Computed values

compound & space group & system & experimental value & theory & remark & result \\
\hline
rock-salt BaTe & Fm-3m, #225 & - & volume 42.62 Å³/atom (diffraction) & r²SCAN & - & atomic volume 44.1 Å³/atom \\
Y$_{3}$Co$_{2}$Zn & P4/mmm, #123 & - & - & r2SCAN+rVV10 & - & magnetic moment 0.18 μ_B/atom \\
In$_{2}$Al$_{5}$Sb$_{7}$ & R3m, #160 & - & - & AM05 & - & conduction-band effective mass 0.06 m_e \\
ZrSn$_{2}$S$_{2}$Se$_{4}$ & C2/m, #12 & P = 1 GPa & - & HSE06+D3(BJ) & - & atomic volume 23.0 Å³/atom \\
Sc2InN3 & I4/mmm & - & - & revPBE0 & - & theoretical band gap 2.38 eV \\
Hf2AlB6 & P6/mmm & - & - & MS2 & - & E$_{form}$ -0.63 eV/atom \\
K$_{2}$CdBr$_{2}$Cl$_{2}$ & C2/m, #12 & (001)-plane biaxial strain: -0.75% & - & HSE & - & lattice constant a 14.58 Å; lattice constant b 4.153 Å; c-axis length 8.323 Å; density ρ 3.210 g/cc; average nearest-neighbor distance 2.838 Å; shortest Br nearest-neighbour distance 2.869 Å \\
ZrTa$_{2}$Rh$_{9}$ & P-3m1, #164 & - & - & r2SCAN+rVV10 & - & atomic volume 14.5 Å³/atom \\
TaFeCoSi & F-43m, #216 & - & - & r2SCAN+rVV10 & - & magnetic moment 0.50 μ_B/atom \\
ScPt$_{2}$In & P4/mmm, #123 & - & - & r²SCAN & - & incompressibility 155 GPa \\
SbNS$_{2}$Cl$_{6}$ & Immm, #71 & - & - & PET-OMat-S+D3(BJ) (machine-learned potential) & without LO-TO splitting & highest optical phonon frequency at Γ 1496 cm⁻¹ \\
pyrite-type CoPS & - & - & - & GGA-PBEsol & - & average electronic part of the relative permittivity 20.63; orientationally averaged refractive index in the long-wavelength limit 4.542; refractive index difference n$_{e}$ − n$_{o}$ 0.000 \\